Simulation summary

When ZnZr3N4 [I4/mmm] is calculated with LDA, the calculated band gap is 0.00 eV. When NbP2ScV2 [I4mm] is calculated with r2SCAN+SOC, the calculated band gap is 0.00 eV. When Sc3Si [Pm-3m] is calculated with TPSS, the calculated band gap is 0.00 eV. We ran HSE06 on CoNiRuSc3 [I4/mmm] and found that its calculated band gap is 0.00 eV. We ran HSE06 on CdO6Sn2Zn [R3] and found that its calculated band gap is 2.72 eV. When BeCdSe4Zn2 [Cm] is calculated with r2SCAN, the calculated band gap is 1.90 eV. When K4Pd2SO5 [Cm] is calculated with GW (G0W0 from r2SCAN), the calculated band gap is 1.93 eV. When CN3V2Zr2 [Cmmm] is calculated with HISS, the calculated band gap is 0.00 eV. When MoNb2W [P4mm] is calculated with HSE06, the calculated band gap is 0.00 eV. Experimentally, unstrained Al3Ta (I4/mmm) has a band gap of 0 eV (metallic, no gap). We ran PBEsol on D022 Al3Ta [I4/mmm] (+1% biaxial strain parallel to (001)) and found that its calculated band gap is 0.00 eV. We ran HSE06 on La4O4STe [Cmmm] (+0.8% biaxial strain parallel to (100)) and found that its calculated band gap is 3.24 eV. We ran DD-r2SCANH on Br3CsRb2 [P-3m1] and found that its calculated band gap is 7.31 eV. We ran r2SCAN+SOC on AgCaSi3 [I4mm] and found that its calculated band gap is 0.00 eV. When zircon-type AsGdO4 (+1.12% shear deformation between [110] and [001]) is calculated with HSE06, the calculated band gap is 6.07 eV. When CoGaNiZn [I-4m2] is calculated with HSE06, the calculated band gap is 0.00 eV. When Br6IrK2Li [P-3m1] is calculated with DD-PBE0, the calculated band gap is 4.34 eV. We ran PBEsol on N3V4 [I4/mmm] (in the unit cell of Nb4N3) and found that its calculated band gap is 0.00 eV. When Cl2HfI4K2 [C2/m] (uniaxially strained by +2.4% along [001]) is calculated with GW (G0W0 from r2SCAN), the calculated band gap is 4.39 eV. Measurements on AgBiBr6Cs2 (Fm-3m) find a band gap of 2.1 eV (double perovskite, single crystal, indirect). We ran MGGAC on AgBiBr6Cs2 double perovskite and found that its calculated band gap is 2.16 eV. When Sc2S3 (Fddd) is measured, the band gap is 2.53 eV (powder, diffuse reflection spectroscopy). We ran HSE06 on Sc2S3 [C2/c] and found that its calculated band gap is 1.94 eV. We ran r2SCAN on Ba2OS [R-3m] and found that its calculated band gap is 2.43 eV. We ran r2SCAN on Ba6HfO8 [Fm-3m] (at 4 GPa) and found that its calculated band gap is 2.88 eV. We ran mBJ on Si2Sn [I-4m2] (at 2 GPa) and found that its calculated band gap is 0.80 eV. We ran WC on B2Ga2P3Sb [R3m] and found that its calculated band gap is 0.55 eV.